First-principles data

Calculations on the (110) surface plane of BaLa8Ir4 (C2/m, No. 12) (4.1 Å thick) with vdW-DF2 (remark: doubtful: it includes the strain energy of another functional's geometry) yield a surface energy of 0.95 J/m2.
With DFT-PBEsol, we obtain for vanadium disulfide (P4_2/mnm, No. 136) a density of states within about 0.4 eV of the Fermi level of 0.750 states/eV per atom, an elastic constant C11 of 88.55 GPa, an elastic constant C12 of 192.7 GPa, an elastic constant C13 of 65.34 GPa, an elastic constant C33 of 188.8 GPa and an elastic constant C44 of 74.69 GPa.
With rev-vdW-DF2, we obtain for SnBiSe3 (R-3, No. 148) a volume of 29.4 Å³/atom.
When NaSe2 (I-42d) is measured, a = 10.193, c = 12.218 Å (diffraction). Calculations on sodium tetraselenide (I-42d, No. 122) with DFT-r2SCAN yield a lattice constant a of 10.27 Å and a lattice constant c of 12.11 Å.
Calculations on a sheet of AuGaTe2 (Ibam) (1 layer) with r2SCAN+D3(BJ) yield an ionization energy of 5.47 eV.
Calculations on the neutral point defect Se_Te in SnGeSeTe (Pm, No. 6) (relative to the pure elements, supercell of 32 atoms) with DFT-r2SCAN (remark: doubtful: it includes the strain energy of another functional's geometry) yield a formation energy of -0.34 eV.
With DFT-r2SCAN, we obtain for Sc10CoNi (P-1, No. 2) a density of states within about 0.4 eV of the Fermi level of 1.186 states/eV per atom and an energy of mixing from Sc5Co and Sc5Ni in the C2/m structure of -0.668 meV/atom.
With DFT-PBEsol, we obtain for the neutral point defect V_Rh in Cr2RhN (P-6m2, No. 187) (36 atoms per supercell) a density of states within about 0.4 eV of the Fermi level of 0.949 states/eV per atom.
Calculations on Mo substituting for Sn in α-SnO (P4/nmm) (1 in 16) with r2SCAN+rVV10 yield a substitution energy of 2.05 eV.
Calculations on the point defect Hg_Ga in LaRh3Ga2 (P6/mmm, No. 191) (5.56% Hg substitution) with r2SCAN+SOC (remark: doubtful) yield a density of states within about 0.4 eV of the Fermi level of 0.470 states/eV per atom.
With DFT-HSE06, we obtain for the (100) surface plane of orthorhombic lithium thioindate (13.8 Å thick) an electron affinity of 3.82 eV.
Calculations on a neutral Se vacancy (site 2 of 3) in Cd5ZnSe3Te3 (P3m1) (36-atom cell, from the pure elements) with PBEsol+D3 (remark: doubtful: it includes the strain energy of another functional's geometry) yield a formation energy of 3.51 eV.
Calculations on a 2D form of MnPtSe4 (C2/m, No. 12) (number of layers: 2) with rVV10 (remark: not the ground state) yield a cleavage energy of 0.51 J/m2.
With DFT-HSE06, we obtain for Au substituting for In (site 2 of 2) in epsilon-InSe (P-6m2) (1 in 16) (remark: doubtful: it includes the strain energy of another functional's geometry) a substitution energy of 2.27 eV.
Calculations on the (110) surface plane of La5NS4 (I4/mmm, No. 139) (8.6 Å thick) with r2SCAN+rVV10 yield a surface energy of 0.70 J/m2.
With DFT-r2SCAN, we obtain for the (11-20) surface plane of Ti4SiC2As (P-6m2, No. 187) (7.7 Å thick) a mean distance to the nearest neighbour of 2.185 Å, a distance between the film's outermost nuclei of 7.192 Å and a shortest distance between two atoms of 2.019 Å.
With DFT-PBEsol, we obtain for the point defect Mn_Fe in Ti2FeIr (P4/mmm, No. 123) (on 1 of 8 sublattice sites) a density of states within about 0.4 eV of the Fermi level of 0.746 states/eV per atom, a spin polarisation near the Fermi level of 31.16 %, a net spin moment of the cell of 4.048 μB and a largest spin moment on one atom of 0.905 μB.
With DFT-PBEsol, we obtain for the (010) surface plane of tungsten diarsenide (Cmc2_1, No. 36) (17.6 Å thick) a work function of 4.86 eV.
Calculations on the point defect N_O (site 3 of 8) in Y2TaNbO8 (P1, No. 1) (on 1 of 24 sublattice sites) with DFT-HSE06 yield a computed gap between filled and empty levels of 2.368 eV, a net spin moment of the cell of 1 μB and a largest spin moment on one atom of 0.664 μB.
Calculations on the (010) surface plane of Cd3S2Se (Cc, No. 9) (7.3 Å thick) with HSEsol yield a computed band gap of 2.37 eV.
Calculations on the (010) surface plane of Ag5Cu (Amm2, No. 38) (7.0 Å thick) with DFT-PBEsol yield a surface energy of 1.20 J/m2.
With DFT-r2SCAN, we obtain for YScPd2 (Fm-3m) a computed band gap of 0.00 eV.
With PET-OMat-S+D3(BJ) (machine-learned potential), we obtain for a 2D form of YHBrI (P6_3mc, No. 186) (number of layers: 3) a cleavage energy of 0.28 J/m2.
Calculations on BaSrSn3O8 (Cm, No. 8) with DFT-r2SCAN yield a volume of 15.6 Å³/atom.
With TM, we obtain for YbGa2Al2 (I4/mmm, No. 139) a formation energy of -0.43 eV/atom.
With r2SCAN+rVV10, we obtain for the point defect Zn_Al in La2FeAlO6 (C2/m, No. 12) (on 1 of 4 sublattice sites) (remark: not the ground state; doubtful: it includes the strain energy of another functional's geometry) a substitution energy of 5.26 eV.
With PET-OMAD-S (machine-learned potential), we obtain for Hf3Ir3GaGe2 (P-62m, No. 189) a bulk modulus of 192 GPa.
Calculations on the (110) surface plane of Pt5Al (P4/mmm, No. 123) (7.9 Å thick) with r2SCAN+SOC (remark: doubtful) yield a density of states within about 0.2 eV of the Fermi level of 0.934 states/eV per atom.
With rSCAN, we obtain for V2Mo (Fd-3m) a density of states within about 0.4 eV of the Fermi level of 0.753 states/eV per atom.
With SevenNet-0 (machine-learned potential), we obtain for Cs2AgCuO4 (Amm2, No. 38) a shear modulus (Hill average) of 10.55 GPa, a Young's modulus (Hill average) of 28.14 GPa, a Poisson's ratio (Hill average) of 0.334, a longitudinal speed of sound in a polycrystal of 3.138 km/s, a transverse speed of sound in a polycrystal of 1.568 km/s and an elastic Debye temperature of 180.9 K.
Calculations on the point defect In_Pd (site 2 of 4) in WPd9Zn2 (P4/mmm, No. 123) (on 1 of 36 sublattice sites) with DFT-PBEsol (remark: doubtful) yield a substitution energy of -1.32 eV.
Calculations on the point defect P_Sb (next to 4 In) in In3Ga3As4Sb2 (Pmm2, No. 25) (on 1 of 4 sublattice sites) with DFT-PBEsol yield a substitution energy of -0.50 eV.